First-principles data

compound  symmetry  case  functional  remark  result  measured
CoCeGe$_{3}$  I4mm, No. 107  -  r2SCAN-L  -  electronic density of states near the Fermi level (within about 0.2 eV) 1.279 states/eV per atom  -
NiPtRuW  I-4m2, No. 119  -  PBEsol  -  resistivity ρ at 300 K 19.6 micro-ohm cm  -
ZrHfS$_{4}$  P2/m, No. 10  -  HSE06+D3  -  lattice parameter a 6.303 Å; lattice parameter b 3.639 Å; cell length c 12.31 Å; crystal density 4.750 g cm⁻³; mean nearest-neighbor separation 2.536 Å; β (conventional cell) 99.67 degrees  -
Al$_{2}$PtIr  Cmme, No. 67  -  PBEsol  -  resistivity ρ at 300 K 26.3 micro-ohm cm  -
Zn$_{4}$ScBa  Pmmm, No. 47  -  LDA  without LO-TO splitting  highest-frequency Γ mode without LO–TO splitting 258 cm⁻¹  -
W$_{2}$TiTa$_{3}$C$_{3}$  P3m1, No. 156  -  HISS  -  mean atomic volume 13.0 Å3/atom  -
Hf$_{2}$CaSrO$_{6}$  Imm2, No. 44  -  MACE-MPA-0 (machine-learned potential)  -  VRH shear modulus G 87.09 GPa; Young's modulus E in the Hill approximation 221.1 GPa; isotropic Poisson ratio (VRH) 0.270; polycrystalline longitudinal sound velocity 6.223 km s⁻¹; aggregate shear-wave velocity V$_{S}$ 3.495 km s⁻¹; Debye temperature from elastic constants 486.0 K  -
Sc$_{2}$SbAsO$_{6}$  R3m, No. 160  under biaxial strain of +0.8% in the (10-10) plane  LDA  -  E(ε) − E(0) 0.750 meV/atom; average in-plane normal stress (+ tensile, − compressive) 1.091 GPa  -
AuSr$_{2}$P  Fm-3m, No. 225  -  PBEsol  doubtful  average high-frequency dielectric constant 22.90; average κ$_{L}$ at 300 K 1.425 W m⁻¹ K⁻¹; average lattice thermal conductivity of the isotopically pure crystal at 300 K 1.427 W m⁻¹ K⁻¹; directionally averaged long-wavelength refractive index 4.785  -
Rb$_{2}$CsCl$_{3}$  P-3m1, No. 164  -  N12  -  B$_{0}$ 14 GPa  -
hexagonal Gd2O3  P-3m1  -  HISS  -  largest atomic spin magnetic moment 6.917 μB  -
VFeF$_{6}$  Fm-3m, No. 225  at the lattice parameters of FeNbF$_{6}$  PET-OMat-S (machine-learned potential)  without LO-TO splitting  highest-frequency Γ mode without LO–TO splitting 551 cm⁻¹  -
Se$_{4}$O$_{9}$  R-3, No. 148  under biaxial strain of -3% in the (0001) plane  DD-PBE0  -  calculated direct gap E$_{g}$,dir 3.615 eV  -
L12 TiPd3  Pm-3m  +1.5% uniaxial strain along [111]  HSE06  -  electronic density of states near the Fermi level (within about 0.2 eV) 0.308 states/eV per atom; avg. Fermi velocity v$_{F}$ 3.122 10⁵ m/s; E(ε) − E(0) 2.958 meV/atom; stress along the uniaxial loading direction (positive for tension) 4.188 GPa  -
Al$_{4}$InSb$_{5}$  I-4, No. 82  -  LDA  -  ΔH$_{f}$ -0.13 eV per atom  -
TiNi2Al3  P4/mmm  -  OFR2  -  electronic density of states near the Fermi level (within about 0.4 eV) 0.553 states/eV per atom  -
Cu$_{2}$MgSiSe$_{4}$  I-42m, No. 121  -  HSE06  -  mean atomic volume 22.2 Å3/atom  Cu2MgSiSe4 (Pmn21): volume = 21.98 Å³/atom (293 K, diffraction)
Al$_{3}$P$_{2}$As  P3m1, No. 156  -  LDA  -  elastic stiffness c13 45.86 GPa; elastic stiffness c33 163.8 GPa; elastic stiffness c44 39.71 GPa; isotropic Poisson ratio (VRH) 0.275; theoretical Vickers hardness (H$_{v}$, empirical model) 6.821 GPa; polycrystalline longitudinal sound velocity 7.089 km s⁻¹  -
Hf$_{2}$TiCN$_{2}$  I4mm, No. 107  at the lattice parameters of TiNb$_{2}$CN$_{2}$  r²SCAN  -  mean nearest-neighbor separation 2.145 Å; average Hf-site bond length (6 nearest neighbors) 2.203 Å  -
Mo3WSe12  R-3  -  PBEsol  -  mean atomic volume 21.3 Å3/atom  -
NbYN$_{2}$  P6$_{3}$/mmc, No. 194  under biaxial strain of +1.5% in the (0001) plane  TPSS  doubtful: the gap is so narrow that the bands may be crossed or inverted  calculated direct gap E$_{g}$,dir 0.401 eV  -
beta-indium monoselenide  -  uniaxially strained by -1% along [1-100]  r2SCAN+D3(BJ)-ATM  -  E(ε) − E(0) 0.561 meV/atom; stress along the uniaxial loading direction (positive for tension) -0.604 GPa  -
HZO (HfZrO$_{4}$)  P-4m2, No. 115  SL with (m, n) = (1, 1)  r²SCAN  -  crystal density 8.249 g cm⁻³; mean nearest-neighbor separation 2.067 Å; lattice parameter a 3.589 Å; cell length c 5.215 Å; average distance between Hf and its 4 nearest neighbours 2.063 Å; average distance between Zr and its 4 nearest neighbours 2.070 Å  -
Hg$_{3}$MgTe$_{4}$  P-43m, No. 215  -  HSE06  -  calculated energy band gap 0.70 eV  -
Zn$_{2}$Si$_{2}$PSb$_{3}$  C2, No. 5  -  HSE06  -  calculated energy band gap 1.29 eV  -
Zn$_{2}$Ag$_{2}$CaSrSi$_{4}$  C222, No. 21  -  PBEsol  without LO-TO splitting  highest-frequency Γ mode without LO–TO splitting 429 cm⁻¹  -
MgBaAsH  P3m1, No. 156  -  PET-OMat-S (machine-learned potential)  -  frequency of the lowest Γ-point optical mode (negative values denote imaginary frequencies) 83.89 cm⁻¹  -
SnGe$_{7}$Si$_{4}$  P1, No. 1  under biaxial strain of +1.6% in the (001) plane  r²SCAN  -  calculated direct gap E$_{g}$,dir 0.228 eV  -
Cd$_{2}$PbS$_{3}$  Imm2, No. 44  +4.5% uniaxial deformation along [001], cell otherwise fixed  r²SCAN  -  ε(0) 11.0  -
In3Ga2Sb5  R3m  -  PET-OMAD-S (machine-learned potential)  -  B$_{0}$ 44 GPa  -
AgCuTl2S4  I-42m  +3.6% biaxial strain in the (001) plane  SG4  -  mean atomic volume 23.5 Å3/atom  -
PbSnIn$_{8}$  C2/m, No. 12  under biaxial strain of -0.8% in the (010) plane  r2SCAN+SOC  -  electronic density of states near the Fermi level (within about 0.2 eV) 0.420 states/eV per atom  -